Calculated properties

[hybrid DFT (HSE06)] MnRh2Al3 (space group P4/mmm), ε_biax = -0.75% in the (001) plane: net magnetic moment = 0.51 μB/atom
[DD-PBE0] YZnAsO (space group P4/nmm), lattice fixed to that of LaZnAsO: calculated band gap = 1.60 eV; vs measured: unstrained YZnAsO (P4/nmm): band gap = 1.9 eV (optical)
[DFT (r2SCAN)] MgSn5Te6 (space group C2/m): volume = 31.5 Å³/atom
[DFT (r2SCAN)] NaAcPb2Se3S (space group Immm): mean electron effective mass = 0.16 m_e
[DFT (r2SCAN)] Sc6BiSbPS3 (space group C2): density of states within about 0.4 eV of the Fermi level = 0.419 states/eV per atom, highest zone-centre vibration of the computed cell = 311.2 cm⁻¹, energy of mixing from Sc6Bi2PS3 and Sc6Sb2PS3 in the C2/m structure = 0.584 meV/atom
[DFT (PBEsol)] Bi2SO6 (space group C2/c): formation energy = -1.46 eV/atom
[DFT (PBEsol)] SrRuP (space group P4/nmm): elastic constant C33 = 35.76 GPa, elastic constant C44 = 16.77 GPa, Drude plasma energy (mean over directions) = 2.790 eV, Drude plasma energy (in the basal plane) = 2.941 eV, Drude plasma energy (along c) = 2.460 eV, resistivity times mean free path, ρλ (mean over directions) = 21.58 10⁻¹⁶ Ω m²
[DFT (r2SCAN)] Pt4Sn3SiS4 (space group P1) (remark: doubtful): static dielectric constant = 22.3
[DFT (LDA)] Y2LuAlS6 (space group R3): mean electron effective mass = 1.06 m_e
[HISS+SOC] Ag2ZnBr4 (space group I-4) (remark: without LO-TO splitting): highest zone-center phonon frequency = 212 cm-1
[DFT (r2SCAN)] delafossite YCuO2 (space group R-3m), +2% uniaxial strain along [11-20], other dimensions held: energy relative to the unstrained cell = 3.557 meV/atom, uniaxial stress, positive in tension = 3.659 GPa
[HISS] Nb3Mo3SnGe (space group R3): density of states within about 0.2 eV of the Fermi level = 0.286 states/eV per atom
[DFT (LDA)] MgAg2In (space group Fm-3m): volume = 17.6 Å³/atom
[PBEsol+U] Ge2N2O (space group I4/mmm): density of states within about 0.2 eV of the Fermi level = 0.129 states/eV per atom
[PET-MAD-S 1.6 (machine-learned potential)] TiNb2Si6 (space group C222): lowest optical phonon at the zone centre (negative if imaginary) = 171.1 cm⁻¹
[DFT (r2SCAN)] CsAlSi (space group P-6m2): volume = 32.7 Å³/atom
[DFT (r2SCAN)] CaFeOTe (space group P21/m): formation energy = -1.64 eV/atom
[hybrid DFT (HSE06)] SrCaAuP (space group F-43m): formation energy = -0.90 eV/atom
[DFT (PBEsol)] tetragonal LaVO4, +2% strain applied along the [001] axis: mean transverse strain = -0.646 %
[r2SCAN+rVV10] FeMn3Al2 (space group P4/mmm): net magnetic moment = 2.00 μB/atom
[hybrid DFT (HSE06)] MgSnCl6 (space group R-3): mean electron effective mass = 0.70 m_e
[PBEsol+SOC] Hf4InPtN2 (space group P-6m2): calculated band gap = 0.00 eV
[hybrid DFT (HSE06)] Pb4CGe3 (space group P3m1): calculated band gap = 0.00 eV
[DFT (PBEsol)] Ga2AlBP4 (space group P-42m): lowest optical phonon at the zone centre (negative if imaginary) = 103.4 cm⁻¹
[r2SCAN+SOC] Pt3Pd (space group I4/mmm), under biaxial strain of +3% in the (001) plane, other dimensions fixed: calculated band gap = 0.00 eV
[DFT (r2SCAN)] HfAuGa (space group F-43m), under biaxial strain of +3% in the (001) plane, other dimensions fixed: mean distance to the nearest neighbour = 2.744 Å, shortest distance from Hf to its first shell of neighbours = 2.744 Å, longest distance from Hf to its first shell of neighbours = 2.744 Å
[r2SCAN+D3(BJ)] SrCa5Ga4As8 (space group C2): formation energy = -1.04 eV/atom
[r2SCAN+rVV10+SOC] Ti2CuGe (space group P4/mmm), -1% biaxial strain in the (001) plane: density of states within about 0.2 eV of the Fermi level = 0.908 states/eV per atom, mean Fermi velocity = 2.829 10⁵ m/s, energy relative to the unstrained cell = 1.027 meV/atom, mean in-plane stress, positive in tension = -1.212 GPa
[rVV10] Mg2Al2S3Te2 (space group P-3m1), under an applied pressure of 3 GPa: lowest optical phonon at the zone centre (negative if imaginary) = 37.50 cm⁻¹
[r2SCAN+SOC] CsScS2 (space group C2/c): formation energy = -1.89 eV/atom
[hybrid DFT (HSE06)] β-AgMgSb (space group P4/nmm): density of states within about 0.4 eV of the Fermi level = 0.256 states/eV per atom
[DFT (r2SCAN)] Cd2Sn2As2BiSb (space group C2), +2.4% uniaxial strain along [100]: longest distance from Bi to its first shell of neighbours = 2.901 Å, mean transverse strain = -0.779 %